DFT results

YMn₃Ta₃Ge₆ (space group #183) was studied in r2SCAN meta-GGA, where its calculated band gap equals 0.0 eV.
wurtzite Si$_{0.5}$Ge$_{0.5}$ (space group #186) was studied in HSEsol, where its calculated band gap equals 1.0 eV. Experimentally, Si0.5Ge0.5 (alloy, amorphous) has an optical gap of 1.45 eV (film, hydrogenated a-Si,Ge:H, about 50 at.% Ge, glow discharge, Tauc plot).
MnCoP (space group #62) was studied in r2SCAN+rVV10, where its calculated band gap equals 0.0 eV.
Within GW (G0W0 from PBE), iron diarsenide (space group #58) is found to have a calculated band gap of 0.5 eV. In experiments on it, the band gap is 0.2 eV (marcasite).
4H-germanium (space group #194) (started as P63/mmc) was studied in HSE06 hybrid DFT (remark: doubtful: the step to a band edge, which was taken from another method's bands, may not hold here), where its calculated band gap equals 0.0 eV.
InS (space group P-6m2) (on the lattice of InSe) was studied in HSE06@PBE, where its calculated band gap equals 1.0 eV. In the lab, unstrained InS (Pnnm) shows a band gap of 1.9 eV (single crystal, 300 K, optical measurements).
layered lithium cobaltate (space group #166) (-1.5% biaxial strain in the (11-20) plane) was studied in AM05, where its calculated band gap equals 1.1 eV.
Within r2SCAN meta-GGA, PbZn$_{4}$S$_{5}$ (space group #119) is found to have a calculated band gap of 1.5 eV.
2H-WSSe (space group #186) was studied in DFT-LDA, where its calculated band gap equals 0.7 eV. When WSSe (P3m1) is measured, the optical gap is 1.9 eV (film, 1 layer, 0 K, photoluminescence).
MgLaLuGe$_{2}$ (space group #65) was studied in r2SCAN meta-GGA, where its calculated band gap equals 0.0 eV.
SnSi$_{5}$ (space group #156) was studied in r2SCAN meta-GGA, where its calculated band gap equals 0.2 eV.
Within WC, SrPbZrTiO$_{6}$ (space group #99) is found to have a calculated band gap of 1.8 eV.